When TaGaSeCl4 (C2) is calculated with optB88-vdW, the volume is 26 Å³ per atom.

When AgRu (Pmma) is calculated with DFT (PBEsol), the volume is 15 Å³ per atom.

When Ag2Cu3Ni (P-3m1) (-1% uniaxial deformation along [0001]) is calculated with hybrid DFT (HSE06), the volume is 14 Å³ per atom.

We ran PET-OMat-S+D3(BJ) (machine-learned potential) on Ga2O3 (R-3) (at 6 GPa) and found that its volume is 10 Å³ per atom. Measurements on Ga2O3 (C2/m) at ambient pressure find a volume of 10.44 Å³/atom (273 K, diffraction).

We ran hybrid DFT (HSE06) on Co2MgNi2Sc (Imm2) and found that its volume is 14 Å³ per atom.

When FRb3Te (Pm-3m) is calculated with DFT (r2SCAN), the volume is 34 Å³ per atom.

When KO2Tl (R3m) is calculated with SOGGA, the volume is 16 Å³ per atom.

We ran DFT (r2SCAN) on GaPtZr (P63/mmc) (-0.75% uniaxial deformation along [11-20]) and found that its volume is 17 Å³ per atom.

When SeTeZn2 (Pmc21) is calculated with DFT (PBEsol), the volume is 25 Å³ per atom.

When BiS2 (C2/m) is calculated with DFT (LDA), the volume is 23 Å³ per atom.

When Al4CuRh (R-3m) is calculated with DFT (LDA), the volume is 16 Å³ per atom.

We ran DFT (PBEsol) on Ti4AgInN2 (P-6m2) and found that its volume is 14 Å³ per atom.

When CaNPt (P42/mmc) (+4.5% biaxial strain parallel to (110)) is calculated with hybrid DFT (HSE06), the volume is 18 Å³ per atom.

We ran DFT (PBEsol) on Br2Cl2Rb2Zn (I4/mmm) and found that its volume is 29 Å³ per atom.

We ran PET-OMat-S+D3(BJ) (machine-learned potential) on MgZn2In2Se6 (P1) and found that its volume is 26 Å³ per atom.

We ran DFT (PBEsol) on HgTi2 (I4/mmm) and found that its volume is 18 Å³ per atom.

When AuI3Rb4 (Cmmm) is calculated with DFT (r2SCAN), the volume is 49 Å³ per atom.

When AlGa2H3K3Sb3 (Cm) is calculated with DFT (LDA), the volume is 24 Å³ per atom.

When CuNZr2 (R-3m) is calculated with DFT (PBEsol), the volume is 15 Å³ per atom.

When CoSiTa4 (I422) (-1.6% uniaxial deformation along [110]) is calculated with SG4, the volume is 15 Å³ per atom.

When CsRbAg2BrCl3 (Cm) is calculated with DFT (PBEsol), the volume is 31 Å³ per atom.

We ran optPBE-vdW on VPd2Ag (P4/mmm) and found that its volume is 16 Å³ per atom.

We ran DFT (PBEsol) on Al4As2PSb (R3m) and found that its volume is 24 Å³ per atom.

When AuGeTe4 (C2/m) (+1.2% biaxial strain parallel to (010)) is calculated with MACE-MPA-0 (machine-learned potential), the volume is 29 Å³ per atom.